DFT results

formula & space group & system & functional & remark & result & expt. \\
\hline
La$_{3}$CoGe$_{3}$ & No. 12 & - & DFT (r2SCAN) & - & crystal density 6.72 g cm⁻³; E$_{hull}$ (compound itself excluded from the hull) 58 meV per atom; E$_{coh}$ 4.78 eV per atom; density of states at the Fermi level 0.54 per eV per atom & - \\
LiAg$_{4}$Sb & No. 65 & - & DFT (r2SCAN) & - & rigidity modulus 23 GPa; modulus of elasticity 64 GPa & - \\
Ba$_{2}$SrMoO$_{6}$ & No. 12 & - & DFT (r2SCAN) & - & volume 16 Å3/atom & - \\
Sc$_{7}$Mo$_{12}$TcO$_{48}$ & No. 1 & - & DFT (r2SCAN) & - & crystal density 3.16 g cm⁻³; E$_{hull}$ (compound itself excluded from the hull) 11 meV per atom; E$_{coh}$ 6.07 eV per atom & - \\
Sc3SnC & Pm-3m & - & r2SCAN+rVV10 & - & crystal density 4.80 g cm⁻³; E$_{hull}$ (compound itself excluded from the hull) -126 meV per atom; E$_{coh}$ 5.69 eV per atom; density of states at the Fermi level 0.50 per eV per atom & - \\
Mg2Ga2Te5 & P-3m1 & - & r2SCAN+rVV10 & - & bulk modulus 32 GPa & - \\
CuFe$_{8}$Ga$_{7}$Te$_{8}$O$_{48}$ & No. 149 & (10$\bar{1}$1) face & DFT (r2SCAN) & - & surface energy 1.0 J/m^2 & - \\
Sm$_{4}$Cu$_{5}$P$_{7}$ & No. 121 & (103) face & r2SCAN+rVV10 & perhaps lowered by a distortion & surface energy 1.2 J/m^2 & - \\
Ca$_{2}$ZnGa$_{3}$ & No. 8 & (11$\bar{2}$) face & DFT (r2SCAN) & - & surface energy 0.9 J/m^2 & - \\
KNa$_{2}$CuO$_{2}$ & No. 107 & - & DFT (r2SCAN) & - & volume 17 Å3/atom & - \\
FeSi-type RuSi & P213 & temperature: 300, doping: 20 & a constant relaxation time in r2SCAN with spin-orbit coupling & - & CRTA Seebeck coefficient α at an n-type carrier density of 10²⁰ cm⁻³ and 300 K -382 uV/K; Seebeck coefficient at 300 K and a hole concentration of 10²⁰ cm⁻³ in the constant relaxation time approximation 277 uV/K & - \\
SrTiTeO$_{6}$ & No. 149 & - & DFT (r2SCAN) & - & crystal density 4.76 g cm⁻³; E$_{hull}$ (compound itself excluded from the hull) -39 meV per atom; E$_{coh}$ 5.32 eV per atom & - \\
211 MAX phase Hf$_{2}$AlC & - & - & DFT (r2SCAN) & - & volume 17 Å3/atom & - \\
inverse Heusler Mn$_{2}$CoSi & - & (331) face & DFT (r2SCAN) & - & surface energy 2.0 J/m^2 & - \\
AgZnGaTe$_{3}$ & No. 8 & - & hybrid DFT (HSE06) & - & calculated smallest direct gap 0.97 eV & - \\
HfZr2C2 & C2/c & (10-1) surface & DFT (r2SCAN) & - & r2SCAN-calculated fluorine adsorption energy ΔE_F -2.729 eV & - \\
Ag2ZnSiTe4 & I-42m & - & the study of doping limits (r2SCAN+rVV10, against HSE06's band edges) & - & lowest Fermi level attainable by p-type doping, referenced to the VBM -0.12 eV; CBM energy minus n-type Fermi-level pinning energy 0.71 eV & - \\
GdPt & No. 62 & - & BEEF-vdW & the magnetic order is undecided & net spin moment 3.6 μB/atom & saturation moment per atom = 3.35 μB (polycrystal, 4.2 K, spontaneous magnetization) \\
Sc$_{4}$Hf$_{12}$N$_{15}$F & No. 229 & spin-restricted & DFT (r2SCAN) & - & volume 12 Å3/atom & - \\
KSi$_{3}$As$_{3}$ & No. 55 & (010) face & the study of adsorption in HSE06+D4 (starting from r2SCAN's structures) & - & E$_{ads}$ of CO (HSE06+D4) -0.17 eV & - \\
CaZr$_{3}$O & No. 63 & - & DFT (r2SCAN) & - & crystal density 4.77 g cm⁻³; E$_{hull}$ (compound itself excluded from the hull) 291 meV per atom; E$_{coh}$ 5.40 eV per atom; density of states at the Fermi level 0.46 per eV per atom & - \\
ScSbS3 & P21/m & - & the study of doping limits (r2SCAN+rVV10, against HSE06's band edges) & - & lowest Fermi level attainable by p-type doping, referenced to the VBM -0.47 eV & - \\
ordered Hf$_{0.5}$Zr$_{0.5}$C & No. 166 & (10$\bar{1}$4) face & RPBE & - & RPBE-calculated nitrogen adsorption energy ΔE_N* -0.02 eV & - \\
MgRu$_{5}$Ga$_{6}$ & No. 71 & (100) face & RPBE & - & RPBE-calculated hydrogen adsorption energy ΔE_H* -0.435 eV; E$_{ads}$ of CO (RPBE) -2.17 eV; difference in adsorption energy (H minus CO) calculated with the RPBE functional 1.74 eV & - \\